Crystal	Symmetry	Case	Theory	Remark	Result	expt.
Fe2Co3Ni3	P-4m2	+1.5% [110]/[001] shear strain	MEAM (force field)	-	total energy per atom referenced to zero strain 0.793 meV atom⁻¹; τ 1.500 GPa	-
Cu2NiAg	F-43m	-	DFT (PBE)	-	lowest zone-center optical phonon frequency (negative if imaginary) 149.9 cm⁻¹	-
SbNbO4	Cmmm	-	DFT (PBEsol)	-	atomic volume 13.2 Å³ per atom	SbNbO4 (Pna21): volume = 13.47 Å³/atom (diffraction)
defect chalcopyrite ZnAl2Se4	-	uniaxial strain ε = -1% along [001]	PET-OMat-S (machine-learned potential)	-	total energy per atom referenced to zero strain 0.331 meV atom⁻¹; longitudinal stress in uniaxial tension (+) or compression (−) -0.417 GPa	-
ordered TaS0.5Se1.5	P3m1	-	DFT (PBE)	doubtful: it includes the strain energy of another functional's geometry	formation energy per atom -0.88 eV/atom	-
Sr2HfPbO6	Fm-3m	P = 3 GPa	PW91	-	theoretical direct band gap 2.851 eV	-
FeCo3PtNi3	P-4m2	-	DFT (PBEsol)	-	formation energy per atom -0.04 eV/atom	-
ordered SnS0.5Se0.5	R-3m	ordering with R-3m symmetry, 25% of pairs unlike	DFT (PBEsol)	-	energy measured from that of the R-3m ordering with an unlike-pair fraction of 12% -0.016 meV atom⁻¹	-
ordered Al0.75Ga0.25H3	R-3m	-	r2SCAN meta-GGA	-	bulk elastic modulus 37 GPa	-
BAs	Fmm2	-	GFN1-xTB (tight binding)	doubtful: the gap is so narrow that the bands may be crossed or inverted	theoretical band-gap energy 0.02 eV	BAs (cubic (zinc blende), F-43m): band gap = 1.82 eV (single crystal, 300 K, UV-visible absorption)
TiCrAlC	P3m1	ordering with P3m1 symmetry, 33% of pairs unlike	MACE-MPA-0 (machine-learned potential)	-	aggregate shear-wave velocity V_S 4.846 km s⁻¹; Debye temperature from elastic constants 690.6 K	-
Al3BN4	Pm	P = 2 GPa	BLYP	-	theoretical band-gap energy 4.58 eV	-
β-Sn3N4	-	-	MACE-MPA-0 (machine-learned potential)	-	aggregate shear-wave velocity V_S 2.527 km s⁻¹; Debye temperature from elastic constants 329.4 K	-
YIn2N3	P-3m1	-	optB88-vdW	-	theoretical direct band gap 1.012 eV	-
Ca6As3Br2Cl	P31m	-	DFT (PBEsol)	-	formation energy per atom -1.59 eV/atom	-
BiSbTe3	-	isolated sheet	DFT (PBE)	-	ionisation energy 5.20 eV	-
WNbMo2	P2/m	-	PET-OMAD-S (machine-learned potential)	-	G_Hill 86.91 GPa; isotropic Young's modulus in the Voigt–Reuss–Hill (VRH) scheme 232.9 GPa; Poisson's ratio from the Hill-averaged bulk and shear moduli 0.340; longitudinal wave speed c_L in a polycrystal 5.410 km s⁻¹; aggregate shear-wave velocity V_S 2.666 km s⁻¹; Debye temperature from elastic constants 354.3 K	-
Mg3SeTe2	I-4m2	-	SevenNet-0 (machine-learned potential)	-	formation energy per atom -1.00 eV/atom	-
Ba2TiSnO6	Pmm2	uniaxial strain ε = -1.6% along [001]	r2SCAN meta-GGA	doubtful	harmonic average of the effective mass of holes over crystal directions 1.145 m0	-
In5Sn	C2/m	+0.75% biaxial strain in the (010) plane	DFT (PBEsol)	-	unit cell dimension a 16.83 Å; lattice parameter b 3.392 Å; lattice parameter c 5.625 Å; mass density 7.398 g/cc; average nearest-neighbor distance ⟨d_NN⟩ 3.273 Å; shortest bond length from In to its first coordination sphere 3.270 Å	-
ordered PbS0.25Se0.75	Pmm2	-	rev-vdW-DF2	-	formation energy per atom -0.59 eV/atom	-
PtZnAl4	I422	uniaxial strain ε = +0.8% along [001]	PET-OMAD-S (machine-learned potential)	-	total energy per atom referenced to zero strain 0.426 meV atom⁻¹; longitudinal stress in uniaxial tension (+) or compression (−) 1.008 GPa	-
HfNbC2	R-3m	-	DFT (PBEsol)	-	atomic volume 11.5 Å³ per atom	-
rutile FeF2	P42/mnm	-	WC	not the ground state	maximum site-projected spin moment 3.539 Bohr magnetons	ordered moment = 4 μB (for Fe, 23 K)
rock salt YSb	-	-	AM05	-	formation energy per atom -1.21 eV/atom	formation enthalpy = -53 kcal/mol (NaCl type)
ordered Ge0.25Sn0.75O2	C2/m	-	DFT (PBEsol)	-	harmonic average of the effective mass of holes over crystal directions 1.462 m0; G_Hill 96.14 GPa; isotropic Young's modulus in the Voigt–Reuss–Hill (VRH) scheme 248.0 GPa; Poisson's ratio from the Hill-averaged bulk and shear moduli 0.290; longitudinal wave speed c_L in a polycrystal 6.947 km s⁻¹	-
Al6P5As	P3m1	-	GFN1-xTB (tight binding)	-	elastic constant C44 31.47 GPa; Poisson's ratio from the Hill-averaged bulk and shear moduli 0.278; Vickers hardness (empirical model) 5.442 GPa; longitudinal wave speed c_L in a polycrystal 6.812 km s⁻¹; aggregate shear-wave velocity V_S 3.779 km s⁻¹; Debye temperature from elastic constants 450.9 K	-
Cu2ScAlO4	P-3m1	-	DFT (PBEsol)	doubtful	harmonic average of the effective mass of holes over crystal directions 1.356 m0	-
AlTaO4	Cmmm	-	GW (G0W0 from LDA)	-	theoretical direct band gap 3.759 eV	-
In4AuAlAs5P	Cm	-	PET-OMat-S (machine-learned potential)	without LO-TO splitting	ω_max(Γ) 324 cm⁻¹	-
GeInSbTe4	-	isolated sheet	DFT (PBE)	-	theoretical direct band gap 0.742 eV	-
Ge2VSbTe5	P3m1	ε_biax = +1.6% in the (0001) plane	rev-vdW-DF2	-	atomic volume 28.3 Å³ per atom	-